Calculated properties

Calculations on a substitutional Hf impurity at the Ta site in Li2TaNbO6 in R3, no. 146 (substituted fraction x = 1/4) with GGA-PBEsol yield an a of 5.149 Å, a unit cell dimension c of 13.86 Å, an average nearest-neighbor distance at the 6-coordinate dopant site of 2.061 Å and a change in cell volume per atom of 0.931 %.

As measured, Ag5PS4Cl2 (Amm2) has a = 7.409, b = 11.143, c = 6.258 Å (diffraction, on the paper's own axes). With GGA-PBEsol, we obtain for Ag5PS4Cl2 in Amm2, no. 38 an a of 7.307 Å, a length of lattice vector b of 11.10 Å, a unit cell dimension c of 6.069 Å, a mass per unit volume of 5.190 g/cm³, an average nearest-neighbor distance ⟨dNN⟩ of 2.321 Å and an average bond length from Cl to its 5 closest atoms of 2.745 Å.

With r²SCAN, we obtain for a substitutional Pd impurity at the In site in ordered In0.5Ga0.5Te in R-3m, no. 166 (substituted fraction x = 1/7) an a of 4.252 Å, a unit cell dimension c of 20.70 Å, an average nearest-neighbor distance at the 6-coordinate dopant site of 2.856 Å and a change in cell volume per atom of -2.980 %.

Calculations on sodium ferrite (NaFeO2) in C2/m, no. 12 with GGA-PBE yield an a of 5.374 Å, a length of lattice vector b of 3.013 Å and a unit cell dimension c of 5.664 Å.

With GGA-PBE, we obtain for a substitutional Ir impurity at the Rh site in RhCo3Si4 in R3, no. 146 (+1.6% biaxial strain in the (0001) plane (cubic {111}), 1 in 4 substituted) an a of 6.471 Å, a unit cell dimension c of 7.775 Å, an average nearest-neighbor distance at the 13-coordinate dopant site of 2.633 Å and a change in cell volume per atom of 0.105 %.

With rev-vdW-DF2, we obtain for a substitutional As impurity at the Te site in WMoSe3Te in P3m1, no. 156 (substituted fraction x = 1/4) an a of 3.348 Å, a unit cell dimension c of 13.22 Å, an average nearest-neighbor distance at the 3-coordinate dopant site of 2.568 Å and a change in cell volume per atom of -1.331 %.

With r²SCAN, we obtain for ordered Mg0.5Zn0.5Se in R-3m, no. 166 an a of 3.818 Å and a unit cell dimension c of 18.69 Å.

Calculations on a substitutional Sb impurity at the Si site (next to 4 Hf, 2 Si and 3 Ti) in ordered Hf0.5Ti0.5Si in P2_1/m, no. 11 (substituted fraction x = 1/16) with GGA-PBE yield an a of 5.179 Å, a length of lattice vector b of 3.750 Å, a unit cell dimension c of 6.780 Å, an average nearest-neighbor distance at the 9-coordinate dopant site of 2.771 Å and a change in cell volume per atom of 2.166 %.

Calculations on Mg substituting for Si (site 5 of 5) in Si7C in Amm2 (1 in 28) with GGA-PBE yield an a of 3.686 Å, a length of lattice vector b of 7.286 Å, a unit cell dimension c of 10.65 Å, an average nearest-neighbor distance at the 4-coordinate dopant site of 2.558 Å and a change in cell volume per atom of 1.189 %.

With GGA-PBE, we obtain for cadmium germanium arsenide (CdGeAs2) in Amm2, no. 38 an a of 8.486 Å, a length of lattice vector b of 8.380 Å and a unit cell dimension c of 12.09 Å.

Calculations on TaNbN in P4/nmm, no. 129 with GGA-PBE yield an a of 3.150 Å, a unit cell dimension c of 7.987 Å, a mass per unit volume of 12.06 g/cm³, an average nearest-neighbor distance ⟨dNN⟩ of 2.228 Å and a smallest interatomic separation of 2.228 Å.

Calculations on Li5NCl2 in P2/m, no. 10 with GGA-PBE yield an a of 6.738 Å, a length of lattice vector b of 3.649 Å, a unit cell dimension c of 9.212 Å, a mass per unit volume of 1.761 g/cm³, an average nearest-neighbor distance ⟨dNN⟩ of 2.170 Å and a cell angle beta (conventional cell) of 95.09 deg.